Calculated properties

With GGA-PBE, we obtain for In2PSb (R3m) a lattice parameter a of 4.449 angstrom, a lattice parameter c of 21.91 angstrom, a mass density of 5.071 g/cm^3 and a mean nearest-neighbor separation of 2.659 angstrom. Measurements on ZnSe2 (Pa-3) find a = 6.293 Å. With PBE+D3(BJ), we obtain for pyrite-type ZnSe2 (Pa-3) a lattice parameter a of 6.255 angstrom, a mass density of 6.061 g/cm^3, a mean nearest-neighbor separation of 2.464 angstrom and a shortest interatomic distance involving Zn of 2.626 angstrom. Calculations on orthorhombic AsTaTe4 (Cmmm) (pressure: 2 GPa) with GGA-PBE yield a lattice parameter a of 9.563 angstrom, a b of 9.640 angstrom, a lattice parameter c of 3.915 angstrom, a mass density of 7.052 g/cm^3, a mean nearest-neighbor separation of 2.765 angstrom and a shortest As–neighbor distance in the first coordination shell of 2.820 angstrom. Calculations on monoclinic In4TeSe2S (Cm) with r²SCAN yield a lattice parameter a of 11.64 angstrom, a b of 6.870 angstrom, a lattice parameter c of 8.237 angstrom, a mass density of 5.536 g/cm^3, a mean nearest-neighbor separation of 2.768 angstrom and an angle β between the conventional lattice vectors a and c of 135.0 deg. Calculations on orthorhombic PtCu3Al8 (C222) (-2% (100) biaxial strain) with GGA-PBEsol yield a lattice parameter a of 4.993 angstrom, a b of 8.312 angstrom, a lattice parameter c of 8.421 angstrom, a mass density of 5.717 g/cm^3, a mean nearest-neighbor separation of 2.524 angstrom and a shortest Cu–neighbor distance in the first coordination shell of 2.497 angstrom. Calculations on monoclinic Co3Ni2Si10 (C2/m) with GGA-PBE yield a lattice parameter a of 12.61 angstrom, a b of 3.799 angstrom, a lattice parameter c of 9.321 angstrom, a mass density of 4.918 g/cm^3, a mean nearest-neighbor separation of 2.312 angstrom and an angle β between the conventional lattice vectors a and c of 119.6 deg. With GGA-PBE, we obtain for orthorhombic Hf3CoNiSi3 (Amm2) (-1.6% (001) biaxial strain) a lattice parameter a of 12.63 angstrom, a b of 3.768 angstrom, a lattice parameter c of 10.08 angstrom, a mass density of 10.21 g/cm^3, a mean nearest-neighbor separation of 2.436 angstrom and a shortest Hf–neighbor distance in the first coordination shell of 2.638 angstrom. With GGA-PBE, we obtain for monoclinic ordered Sn0.125Ge0.875 (Cm) (pressure: 0.5 GPa) a lattice parameter a of 13.74 angstrom, a b of 4.142 angstrom, a lattice parameter c of 7.189 angstrom, a mass density of 5.169 g/cm^3, a mean nearest-neighbor separation of 2.506 angstrom and a shortest Sn–neighbor distance in the first coordination shell of 2.616 angstrom. When ZnCr2S4 (kalininite, spinel, Fd-3m) is measured, the density is 4.045 g/cm³ (natural mineral with minor Cu, V and Sb, calculated from X-ray cell). When ZnCr2S4 (spinel, Fd-3m) is measured, a = 9.986 Å. With GGA-PBE, we obtain for spinel ZnCr2S4 (Fd-3m) ((001)-layered antiferromagnetic order) a lattice parameter a of 10.01 angstrom, a mass density of 3.944 g/cm^3 and a mean nearest-neighbor separation of 2.359 angstrom. Measurements on ZnS (P63mc) find a = 3.814, c = 6.258 Å (hexagonal) and a density of 4.09 g/cm³ (wurtzite 2H, X-ray density). Calculations on wurtzite ZnS (P63mc) with GGA-PBEsol yield a lattice parameter a of 3.784 angstrom, a lattice parameter c of 6.211 angstrom, a mass density of 4.203 g/cm^3, a mean nearest-neighbor separation of 2.320 angstrom, a shortest Zn–neighbor distance in the first coordination shell of 2.320 angstrom and a longest Zn bond length in the first coordination shell of 2.324 angstrom. With r²SCAN, we obtain for rhombohedral Ag2TaNbO6 (R3) (+0.8% (11-20) biaxial strain) a lattice parameter a of 5.550 angstrom, a lattice parameter c of 13.92 angstrom, a mass density of 7.918 g/cm^3, a mean nearest-neighbor separation of 2.016 angstrom, a shortest Ta–neighbor distance in the first coordination shell of 1.902 angstrom and a longest Ta bond length in the first coordination shell of 2.121 angstrom. Calculations on rhombohedral MgScGaO4 (R3m) (-1.5% (0001) biaxial strain) with r²SCAN yield a lattice parameter a of 3.254 angstrom, a lattice parameter c of 25.43 angstrom, a mass density of 4.338 g/cm^3, a mean nearest-neighbor separation of 1.959 angstrom, a shortest Ga–neighbor distance in the first coordination shell of 1.879 angstrom and a longest Ga bond length in the first coordination shell of 1.980 angstrom. In the lab, Sr2RhO4 (I4/mmm) shows a = 3.85, c = 12.9 Å (K2NiF4 type, sample not phase-pure, X-ray diffraction). With GGA-PBEsol, we obtain for tetragonal Sr2RhO4 (I4/mmm) a lattice parameter a of 3.871 angstrom, a lattice parameter c of 12.56 angstrom, a mass density of 6.038 g/cm^3, a mean nearest-neighbor separation of 2.101 angstrom, a shortest Sr–neighbor distance in the first coordination shell of 2.415 angstrom and a longest Sr bond length in the first coordination shell of 2.745 angstrom. Calculations on hexagonal BaScIr6Si4 (P6/mmm) with GGA-PBEsol yield a lattice parameter a of 5.583 angstrom, a lattice parameter c of 7.306 angstrom, a mass density of 12.19 g/cm^3 and a mean nearest-neighbor separation of 2.548 angstrom. Experiment gives CO2 (solid, Pa-3) a density of 1.53 g/cm³ (solid). Calculations on α-cristobalite-like CO2 (P4_12_12) with GGA-PBE yield a lattice parameter a of 4.069 angstrom, a lattice parameter c of 5.642 angstrom, a mass density of 3.129 g/cm^3, a mean nearest-neighbor separation of 1.375 angstrom and a shortest interatomic distance involving C of 1.375 angstrom. With GGA-PBEsol, we obtain for NbMoN2 (Cm) (+2% biaxial strain in the (001) plane) a lattice parameter a of 12.69 angstrom, a b of 2.936 angstrom, a lattice parameter c of 7.517 angstrom, a mass density of 8.616 g/cm^3, a mean nearest-neighbor separation of 2.181 angstrom and a shortest Nb–neighbor distance in the first coordination shell of 2.171 angstrom. With GGA-PBEsol, we obtain for rhombohedral ZnSnO3 (R32) (+1% (0001) biaxial strain) a lattice parameter a of 5.330 angstrom, a lattice parameter c of 14.10 angstrom, a mass density of 6.666 g/cm^3, a mean nearest-neighbor separation of 2.042 angstrom, a shortest Sn–neighbor distance in the first coordination shell of 2.048 angstrom and a longest Sn bond length in the first coordination shell of 2.149 angstrom. Calculations on orthorhombic ordered Zr0.2Ti0.8N (Immm) with GGA-PBEsol yield a lattice parameter a of 3.023 angstrom, a b of 4.294 angstrom, a lattice parameter c of 15.16 angstrom, a mass density of 5.952 g/cm^3, a mean nearest-neighbor separation of 2.109 angstrom and a shortest Ti–neighbor distance in the first coordination shell of 2.095 angstrom. With PBE+U, we obtain for trigonal LiFeGaF6 (P321) a lattice parameter a of 8.737 angstrom and a lattice parameter c of 4.720 angstrom. When BN (P63/mmc) is measured, a = 2.504, c = 6.666 Å (hexagonal (h-BN)) and the density is 2.25 g/cm³ (hexagonal, theoretical). With r²SCAN+rVV10, we obtain for h-BN (P63/mmc) a lattice parameter a of 2.501 angstrom, a lattice parameter c of 6.532 angstrom, a mass density of 2.329 g/cm^3, a mean nearest-neighbor separation of 1.444 angstrom, a shortest B–neighbor distance in the first coordination shell of 1.444 angstrom and a longest B bond length in the first coordination shell of 1.444 angstrom. Calculations on tetragonal YScAlN3 (I4mm) (pressure: 12 GPa) with GGA-PBE yield a lattice parameter a of 3.200 angstrom, a lattice parameter c of 13.22 angstrom, a mass density of 4.978 g/cm^3, a mean nearest-neighbor separation of 2.051 angstrom, a shortest Y–neighbor distance in the first coordination shell of 2.250 angstrom and a longest Y bond length in the first coordination shell of 2.373 angstrom. Measurements on Bi (native bismuth, R-3m) at ambient pressure find a density of 9.8 g/cm³. Measurements on Bi (trigonal, R-3m) at ambient pressure find a = 4.546, c = 11.862 Å. With GGA-PBE, we obtain for alpha-Bi (pressure: 1.5 GPa) a lattice parameter a of 4.550 angstrom, a lattice parameter c of 11.77 angstrom, a mass density of 9.863 g/cm^3, a mean nearest-neighbor separation of 3.095 angstrom, a shortest Bi–neighbor distance in the first coordination shell of 3.095 angstrom and a longest Bi bond length in the first coordination shell of 3.095 angstrom. In the lab, unstrained GeSb2Te4 (stable, layered, R-3m) shows a density of 6.467 g/cm³ (calculated from lattice parameters). With rev-vdW-DF2, we obtain for GeSb2Te4 (R3m) (-1.5% uniaxial strain along [1-100]) a lattice parameter a of 4.235 angstrom, a lattice parameter c of 41.48 angstrom, a mass density of 6.327 g/cm^3, a mean nearest-neighbor separation of 2.977 angstrom, a shortest Te–neighbor distance in the first coordination shell of 2.830 angstrom and a longest Te bond length in the first coordination shell of 3.247 angstrom. Calculations on trigonal GaAl2As3 (P3m1) (-0.8% uniaxial deformation along [1-100]) with GGA-PBEsol yield a lattice parameter a of 3.992 angstrom, a lattice parameter c of 9.841 angstrom, a mass density of 4.237 g/cm^3, a mean nearest-neighbor separation of 2.449 angstrom, a shortest As–neighbor distance in the first coordination shell of 2.449 angstrom and a longest As bond length in the first coordination shell of 2.462 angstrom.